First-principles data

At the PBEsol level, Cd4HfSnO8 (P2/m) (+1% biaxial strain in the (010) plane, other dimensions held) shows a me* of 0.16 mₑ. At the PBE level, orthorhombic Fe₂Pd (No. 69) (remark: doubtful) shows a lattice parameter a of 3.731 angstrom and a c-axis length of 11.37 angstrom. According to optB88-vdW, AlB2-type HfB2 (P6/mmm) (-0.8% uniaxial strain along [0001]) has a D(E) averaged from about 0.2 eV below to about 0.2 eV above EF of 0.102 states/eV per atom, an E_strain of 0.791 meV/atom and a uniaxial stress (+ tensile, − compressive) of -3.208 GPa. At the PBE level, BaSrHf2O6 (Amm2) (remark: doubtful) shows a me* of 0.49 mₑ. At the PET-MAD-S 1.6 (machine-learned potential) level, Ag2FCl (P4/mmm) shows an elastic tensor component C11 of 58.56 GPa, an elastic tensor component C12 of 56.78 GPa, an elastic tensor component C13 of 44.06 GPa, an elastic tensor component C33 of 109.1 GPa and an elastic tensor component C44 of -1.46 GPa. At the CHGNet 0.3.0 (machine-learned potential) level, monoclinic Be₂Na₂O₃ (No. 14) (remark: without LO-TO splitting) shows a highest phonon wavenumber at q = 0 (without LO–TO splitting) of 828 cm-1. At the PBEsol level, monoclinic ordered Ge₀.₁₂₅Si₀.₈₇₅ (No. 8) (+1.2% isotropic strain within the (001) plane) shows a cell volume per atom of 21 Å^3/atom. According to LDA, rhombohedral HfSiO₄ (No. 166) (remark: doubtful) has a harmonic average of the effective mass of holes over crystal directions of 1.859 mₑ. According to r2SCAN, wurtzite AlP (No. 186) has a cell volume per atom of 20 Å^3/atom. At the HSE06@PBE level, trigonal AlGa₂N₃ (No. 156) shows a calculated Eg of 3.4 eV. Experimentally, AlGa2N3 (alloy, P63mc) has a band gap of 4.09 eV (film, photoluminescence peak). At the CHGNet 0.3.0 (machine-learned potential) level, rhombohedral Sn₂GaHgO₆ (No. 146) (+1% isotropic strain within the (0001) plane) shows a cell volume per atom of 13 Å^3/atom. According to PBE, rhombohedral ordered Na₀.₅Li₀.₅Ta₀.₅Nb₀.₅O₃ (No. 146) (-1.6% isotropic strain within the (0001) plane) has a lattice parameter a of 5.302 angstrom, a c-axis length of 14.08 angstrom, a volumetric mass density of 5.809 g/cm³, an average nearest-neighbour interatomic distance of 1.968 angstrom, a minimum first-shell distance around Li of 2.163 angstrom and a longest Li bond length in the first coordination shell of 2.236 angstrom. According to PET-MAD-S 1.6 (machine-learned potential), monoclinic ordered W₀.₅Mo₀.₅N (No. 15) has a GH of 177.5 GPa and an aggregate Young's modulus Y (VRH) of 450.7 GPa. At the PBEsol level, Pd2Au2In3Sn (Amm2) (+2.4% uniaxial strain along [001], other dimensions held) shows a D(E) averaged from about 0.4 eV below to about 0.4 eV above EF of 0.342 states/eV per atom and a uniaxial stress (+ tensile, − compressive) of 3.559 GPa. At the EAM (force field) level, cubic Ni₂CoMo (No. 216) (remark: without LO-TO splitting) shows a highest phonon wavenumber at q = 0 (without LO–TO splitting) of 253 cm-1. According to PBE, tetragonal ordered Hf₀.₄Zr₀.₆O₂ (No. 139) (-1.5% isotropic strain within the (001) plane) has a harmonic average of the effective mass of holes over crystal directions of 0.743 mₑ, an E_strain of 9.995 meV/atom and a mean in-plane stress (negative in compression) of -9.471 GPa. According to PBE, tetragonal CoNa₅SO₂ (No. 123) (-1.5% isotropic strain within the (001) plane) has a total magnetic moment per atom of 0.2 μ_B/atom. At the r2SCAN level, tetragonal RhLaGe₃ (No. 107) (+1.2% isotropic strain within the (110) plane) shows a lattice parameter a of 4.444 angstrom, a c-axis length of 10.20 angstrom, a volumetric mass density of 7.582 g/cm³, an average nearest-neighbour interatomic distance of 2.592 angstrom, a minimum first-shell distance around Ge of 2.425 angstrom and a longest Ge bond length in the first coordination shell of 2.758 angstrom. Experiment gives unstrained RhLaGe3 (I4mm) a = 4.42, c = 10.046 Å (300 K, neutron powder diffraction). According to PBE, rhombohedral ordered SnSe₀.₅Te₀.₅ (No. 166) (using the Pb₂SeTe cell parameters) (remark: without LO-TO splitting) has a highest phonon wavenumber at q = 0 (without LO–TO splitting) of 114 cm-1. According to PBEsol, hexagonal W₄TaC₅ (No. 187) (+4.5% isotropic strain within the (0001) plane) has a strain along the (0001) plane normal of -1.492 %. At the PBE level, a 2D sheet of TiSeTe (using the HfSeTe cell parameters) shows a D(E) averaged from about 0.2 eV below to about 0.2 eV above EF of 0.247 states/eV per atom. According to revPBE+D3, hexagonal Rb₃Sb (No. 194) (-3% uniaxial strain parallel to [11̄00]) has a calculated lowest direct band-gap energy E_dir of 0.349 eV. In the lab, Rb3Sb (cubic, Li3Bi type, Fm-3m) shows a band gap of 1.0 eV (p-type). According to r2SCAN, zincochromite (Cr₂ZnO₄) (+1.2% isotropic strain within the (001) plane) (remark: not the ground state) has a total magnetic moment per atom of 0.9 μ_B/atom. At the PBEsol level, cubic GaAg₃ (No. 221) shows a lowest optical-branch frequency at the BZ center (negative for an imaginary mode) of 92.08 cm-1. At the PBE level, Ge (P43212) shows a Debye temperature derived from elastic moduli of 322.5 K. As measured, Ge (phase not stated) has a Debye temperature of 374 K (low temperature limit). According to PBEsol, orthorhombic Si₅CGe₄ (No. 44) (remark: doubtful) has a Debye temperature derived from elastic moduli of 502.4 K. According to PET-OMAD-S+D3(BJ) (machine-learned potential), rhombohedral As₂STe₂ (No. 160) (remark: without LO-TO splitting) has a highest phonon wavenumber at q = 0 (without LO–TO splitting) of 226 cm-1. At the PET-MAD-S 1.6 (machine-learned potential) level, cubic CdBa₃F₈ (No. 221) (remark: without LO-TO splitting) shows a highest phonon wavenumber at q = 0 (without LO–TO splitting) of 340 cm-1. At the PET-OMat-S (machine-learned potential) level, HfZr2TiSi4 (Pm) shows a GH of 88.10 GPa and an aggregate Young's modulus Y (VRH) of 219.2 GPa. According to PBE+U, Na2MnO3 (C2/m) has a formation energy of -1.9 eV atom⁻¹. According to PBE, cubic AlW₂Nb (No. 225) has a formation energy of 0.1 eV atom⁻¹. At the LDA level, In4AsN3 (P-43m) (-1.5% uniaxial strain along [001]) shows an E_strain of 0.800 meV/atom and a uniaxial stress (+ tensile, − compressive) of -0.990 GPa.